Calculated properties

At the hybrid DFT (HSE06) level, Y<sub>2</sub>RhSi<sub>2</sub> (P4/mbm) shows a theoretical energy band gap of 0.00 eV. According to SevenNet-0+D3(BJ) (machine-learned potential), Mo<sub>2</sub>O<sub>2</sub>BrCl<sub>7</sub> (P1) has a Voigt–Reuss–Hill shear modulus of 14.81 GPa, a Young's modulus (Voigt–Reuss–Hill average) of 38.78 GPa, a largest normal-mode wavenumber at the simulation cell's Brillouin-zone center of 775.6 cm-1 and a ν (Hill average) of 0.310. At the hybrid DFT (HSE06) level, Li<sub>2</sub>NaInCl<sub>6</sub> (R3) (-2.4% biaxial strain in (10-10), no Poisson relaxation) shows a theoretical minimum direct energy gap of 5.228 eV, an energy relative to the unstrained structure of 5.057 meV/atom and an average in-plane stress (σ<sub>xx</sub> + σ<sub>yy</sub>)/2 (tensile > 0) of -1.606 GPa. According to DFT (PBEsol), MoIr<sub>2</sub>Cu (P4/mmm) has a bulk modulus of 286 GPa. According to PET-OMat-S (machine-learned potential), Cu<sub>2</sub>ZrSTe<sub>2</sub> (C2/m) has a Voigt–Reuss–Hill shear modulus of 20.77 GPa, a Young's modulus (Voigt–Reuss–Hill average) of 53.48 GPa, a ν (Hill average) of 0.287, an aggregate compressional wave velocity V<sub>P</sub> of 3.436 km s⁻¹, a polycrystalline transverse sound velocity of 1.877 km s⁻¹ and an elastic Debye temperature θ<sub>D</sub> of 216.8 K. At the DFT (LDA) level, SrGeSe2 (Cm) shows a formation energy per atom of -1.13 eV/atom. At the HSE06+D3(BJ) level, CrCuSi2Te6 (R3) shows a density of states within about 0.4 eV of the Fermi energy of 0.340 states/eV per atom, a spin polarisation near the Fermi level of 1.82 %, a largest atomic spin magnetic moment of 3.318 μB and an excess enthalpy over a mechanical mixture of R-3 CrSiTe<sub>3</sub> and R-3 CuSiTe<sub>3</sub> of 27.24 meV/atom. At the DFT (r2SCAN) level, LaPtAlSi<sub>2</sub> (I4mm) shows a phonon-limited basal-plane resistivity at 300 K of 25.27 uOhm cm, a 300 K lattice-scattering resistivity along c of 41.35 uOhm cm, an electron-phonon coupling constant λ of 0.604 and a conduction-electron mean free path at 300 K of 6.390 nm. According to DFT (PBEsol), cubic perovskite silver tantalate has a volume per atom of 12.3 Å³ per atom. Experiment gives AgTaO3 (R3c) a volume of 12.10 Å³/atom (diffraction). According to SevenNet-l3i5 (machine-learned potential), Cs2BiOF5 (I4mm) (remark: without LO-TO splitting) has a top zone-centre optical mode of 583 cm-1. According to DFT (PBEsol), MgHg<sub>2</sub>ZnS<sub>4</sub> (I-42m) has a lowest q = 0 optical phonon frequency ν<sub>opt</sub> (minus sign if imaginary) of 34.75 cm-1. According to DFT (PBEsol), RbLi2BiBr5Cl (P1, No. 1) has a Voigt–Reuss–Hill shear modulus of 6.51 GPa, a Young's modulus (Voigt–Reuss–Hill average) of 16.68 GPa, a largest normal-mode wavenumber at the simulation cell's Brillouin-zone center of 266.7 cm-1, an excess enthalpy over a mechanical mixture of R-3 RbLi<sub>2</sub>BiCl<sub>6</sub> and R-3 RbLi<sub>2</sub>BiBr<sub>6</sub> of 0.267 meV/atom, a ν (Hill average) of 0.282 and an aggregate compressional wave velocity V<sub>P</sub> of 2.400 km s⁻¹. At the DFT (PBEsol) level, LiTiPtTl (F-43m) shows a hole effective mass m<sub>h</sub>* harmonically averaged over directions of 0.911 m_e, a Voigt–Reuss–Hill shear modulus of 47.87 GPa, a Young's modulus (Voigt–Reuss–Hill average) of 128.1 GPa, a C11 of 162.3 GPa and a C12 of 116.2 GPa. According to HLE16, Sr<sub>2</sub>ZnO<sub>2</sub>Br<sub>2</sub> (C2/m) has a hole effective mass m<sub>h</sub>* harmonically averaged over directions of 2.535 m_e. According to DFT (LDA), MnB<sub>2</sub> (manganese diboride) (P6<sub>3</sub>/mmc) has a theoretical energy band gap of 0.00 eV. Experimentally, MnB2 (P6/mmm) has a band gap of 0 eV (a metal, no gap). According to DFT (r2SCAN), InGa<sub>3</sub>SbAs<sub>3</sub> (Pm) (remark: doubtful: the gap is so narrow that the bands may be inverted) has a hole effective mass m<sub>h</sub>* harmonically averaged over directions of 0.052 m_e. According to hybrid DFT (HSE06), Na2AsPS4 (P1) has a theoretical minimum direct energy gap of 2.391 eV. At the DFT (PBEsol) level, VHf<sub>2</sub>NbC<sub>4</sub> (Cmmm) (in the VTa<sub>2</sub>NbC<sub>4</sub> lattice) shows a density of states within about 0.2 eV of the Fermi energy of 0.367 states/eV per atom. According to PET-OMAD-S+D3(BJ) (machine-learned potential), LaAg<sub>2</sub>InO<sub>4</sub> (P-3m1) (remark: without LO-TO splitting) has a top zone-centre optical mode of 653 cm-1. At the DFT (r2SCAN) level, Cu2NiSiO4 (P2/m) (+0.8% uniaxial strain along [001]) shows a theoretical energy band gap of 1.60 eV. According to HSE06+D3, HfRuI<sub>6</sub> (P-31m) has a volume per atom of 37.9 Å³ per atom. According to hybrid DFT (HSE06), YHfPt<sub>4</sub>Si<sub>2</sub> (P-6m2) has a density of states within about 0.2 eV of the Fermi energy of 0.131 states/eV per atom. At the vdW-DF-cx level, Hg4ZnS5 (I-4m2) (+1% uniaxial strain along [100]) (remark: doubtful: the gap is so narrow that the bands may be crossed or inverted) shows a theoretical minimum direct energy gap of 0.055 eV. According to r2SCAN+SOC, Ba2AuBi (Fm-3m) has a volume per atom of 36.2 Å³ per atom. At the PET-OMat-S (machine-learned potential) level, Cu<sub>7</sub>Al (Fm-3m) shows a volume per atom of 12.1 Å³ per atom. At the PBEsol+D3(BJ) level, LiAuO<sub>2</sub> (C2/m) shows a conduction-band effective mass of 0.57 m_e. According to SevenNet-l3i5 (machine-learned potential), Mo2Si (I4/mcm) has a volume per atom of 14.6 Å³ per atom. At the BEEF-vdW level, NiAl<sub>3</sub> (nickel trialuminide) (Pmmm) (remark: without LO-TO splitting) shows a top zone-centre optical mode of 373 cm-1. At the HISS+SOC level, Ba<sub>2</sub>SrNa (F-43m) shows a theoretical energy band gap of 0.00 eV. At the TASK level, Ca<sub>2</sub>ZrSnN<sub>4</sub> (P2/m) (at 2 GPa) shows a theoretical energy band gap of 2.01 eV. According to DFT (r2SCAN), Sr<sub>4</sub>Au<sub>4</sub>As<sub>3</sub>P (Imm2) (-0.5% (001) biaxial strain) has a lowest q = 0 optical phonon frequency ν<sub>opt</sub> (minus sign if imaginary) of 26.11 cm-1. At the DFT (PBEsol) level, YAsO<sub>4</sub> (yttrium arsenate) (I4<sub>1</sub>/a) (in the ScAsO<sub>4</sub> lattice) (remark: without LO-TO splitting) shows a top zone-centre optical mode of 886 cm-1. Measurements on unstrained YAsO4 (I41/amd) find a highest zone-centre phonon of 896 cm⁻¹ (Raman).